Calculated properties

## LaRu (P63/mmc)
PET-MAD-S 1.6 (machine-learned potential) results
remark: without LO-TO splitting
highest phonon wavenumber at q = 0 (without LO–TO splitting): 285 cm⁻¹

## AuCu5Sn6 (#148)
DFT (PBEsol) results
volume: 19.0 Å³/atom

## cubic Laves phase NbCr2
OFR2 results
volume: 13.5 Å³/atom
observed: volume 14.13 Å³/atom (diffraction)

## CaCu2Si (#166)
hybrid DFT (HSE06) results
mean density of states in a window of roughly ±0.2 eV centred on E_F: 0.244 states/eV per atom
mean carrier speed at the Fermi energy: 8.443 10⁵ m/s

## In3P2As (#9), (010) slab, film thickness 6.3 Å
hybrid DFT (HSE06) results
CBM depth below vacuum: 4.30 eV

## ScTiGe4 (Amm2), (010) surface, 3.7 Å film
hybrid DFT (HSE06) results
vacuum work function: 4.53 eV

## In6TeS3Se2 (Cm)
r2SCAN+D3(BJ) results
hole eff. mass (directional harmonic avg.): 0.282 m₀

## La2Pt4Al3Si (C222)
r2SCAN+D3(BJ) results
mean density of states in a window of roughly ±0.4 eV centred on E_F: 0.527 states/eV per atom

## Rb2GeAs2 (Ibam), S substituting for As, 1 in 12
DFT (PBEsol) results
remark: doubtful: it relaxed to a cell whose proportions differ from the given one's by over 8%
total spin magnetic moment of the cell: 1 Bohr magnetons
maximum site-projected spin moment: 0.087 Bohr magnetons

## FrInO2 (#122)
DFT (PBEsol) results
electron band mass: 0.25 m₀

## ScAuAg, (100) surface slab, t ≈ 9 Å, outermost Ag atoms replaced with Pd
HISS+SOC results
vacuum work function: 3.95 eV

## Y3Rh2Zn3 (P-62m)
DFT (PBEsol) results
mean density of states in a window of roughly ±0.4 eV centred on E_F: 0.734 states/eV per atom